First-principles data

cubic Ru13Sn3 (space group Pm-3m)
functional: PET-OMat-S (machine-learned potential)
second-order elastic constant C11: 139.3 GPa
second-order elastic constant C12: 254.9 GPa
second-order elastic constant C44: 111.4 GPa

MnB2 (space group P6/mmm), on the lattice of NbB2
functional: HSE06
D(E) averaged from about 0.2 eV below to about 0.2 eV above EF: 0.259 states/eV per atom
spin polarisation in the vicinity of the Fermi level: 28.16 %
largest atomic spin magnetic moment: 4.015 μ_B
experiment: unstrained MnB2 (P6/mmm): ordered moment 2.6 μB (powder, for Mn, neutron diffraction)

cubic metallic silver (space group Fm-3m)
functional: PBEsol
D(E) averaged from about 0.2 eV below to about 0.2 eV above EF: 0.262 states/eV per atom
Fermi velocity averaged over the Fermi surface: 14.21 10⁵ m/s
GH: 35.14 GPa
Hill-averaged Young's modulus: 95.95 GPa
second-order elastic constant C11: 143.4 GPa
second-order elastic constant C12: 106.1 GPa
experiment: shear modulus 28 GPa (approximate), Young's modulus 82.5 GPa (293 K, isotropic value from measured elastic constants), C11 124 GPa (single crystal, 300 K), C12 93.4 GPa (single crystal, 293 K)

rhombohedral Ba2TiBiSe6 (space group R-3)
functional: PET-OMat-S (machine-learned potential)
remark: without LO-TO splitting
highest optical phonon frequency at Γ: 203 cm⁻¹

trigonal lanthanum lutetium oxide (space group P3m1), +1.6% (11-20) biaxial strain, out-of-plane dimension fixed
functional: r2SCAN
nearest-neighbor distance averaged over all atoms: 2.300 Å
d_min(Lu–first shell): 2.170 Å
largest Lu–ligand distance in the first coordination shell: 2.223 Å

Sr3Sc2O7 (space group I4/mmm)
functional: MACE-MPA-0 (machine-learned potential)
heat of formation: -2.92 eV/atom

orthorhombic W2Ru5Pt (space group Amm2)
functional: PBEsol
volume: 14.0 Å^3/atom

rhombohedral Mg2Cd5Te7 (space group R3m), +2.25% (0001) biaxial strain, out-of-plane dimension fixed
functional: HSE06
nearest-neighbor distance averaged over all atoms: 2.856 Å
d_min(Cd–first shell): 2.868 Å
largest Cd–ligand distance in the first coordination shell: 2.884 Å

orthorhombic BeCu2GeS4 (space group Ama2)
functional: r2SCAN
electron effective mass m*: 0.40 mₑ

Na2BiFeO4 (space group P2/m)
functional: MACE-MPA-0 (machine-learned potential)
GH: 48.59 GPa
Hill-averaged Young's modulus: 123.3 GPa
maximum phonon frequency at Γ (simulation cell): 501.8 cm⁻¹
VRH Poisson's ratio: 0.269
polycrystalline longitudinal elastic wave velocity vl: 5.130 km s⁻¹
polycrystalline transverse sound velocity: 2.885 km s⁻¹

trigonal AlPbSb (space group P-3m1)
functional: r2SCAN
volume: 33.9 Å^3/atom

TiRu5Al4 (space group P4/mmm), at 10 GPa
functional: AM05
D(E) averaged from about 0.2 eV below to about 0.2 eV above EF: 0.725 states/eV per atom